DFT results

We ran HSE06 on Sc2PtAuSnSb in Pmm2, #25 and found that its V/N is 21.9 Å^3/atom.
When Cu5TaO6 in P-1, #2 is calculated with r²SCAN+U, the V/N is 12.0 Å^3/atom.
When anatase HfO2 in I4_1/amd, #141 is calculated with r2SCAN, the V/N is 14.0 Å^3/atom. Experiment gives HfO2 (P21/c) a volume of 11.53 Å³/atom (diffraction).
We ran r2SCAN on BeSnP2 in P3m1, #156 and found that its V/N is 18.4 Å^3/atom.
We ran r2SCAN on Sc3GeO in Pm-3m, #221 and found that its V/N is 16.1 Å^3/atom.
We ran r2SCAN on LiRhIn2 in Fm-3m, #225 and found that its V/N is 16.9 Å^3/atom.
We ran r²SCAN+U on orthorhombic I TiO2 and found that its V/N is 9.3 Å^3/atom. Experiment gives it a volume of 10.72 Å³/atom (diffraction).
We ran r²SCAN+rVV10 on MgNb2O4 in R3m, #160 and found that its V/N is 10.9 Å^3/atom.
When Ta5AlSb2 in I4/mcm, #140 is calculated with r²SCAN+rVV10, the V/N is 18.0 Å^3/atom.
When BeScAlSnO6 in Pna2_1, #33 is calculated with r2SCAN, the V/N is 10.2 Å^3/atom.
When CaGa2O4 in R-3m is calculated with HSE06, the V/N is 12.2 Å^3/atom. Experimentally, CaGa2O4 (P21/c) has a volume of 13.29 Å³/atom (diffraction).
We ran r2SCAN on Al2Ge2S7 in Pmn21 and found that its V/N is 25.6 Å^3/atom.
When ordered ZnTe0.125Se0.875 in F-43m, #216 is calculated with r2SCAN, the V/N is 23.4 Å^3/atom.
When CsNaY3(O2)F9 in P1, #1 is calculated with r²SCAN+rVV10, the V/N is 15.1 Å^3/atom.
When Cu2AuVSe4 in P-42m, #111 is calculated with r2SCAN, the V/N is 23.4 Å^3/atom.
We ran r2SCAN on LiGa4GeO8 in F-43m, #216 and found that its V/N is 10.4 Å^3/atom.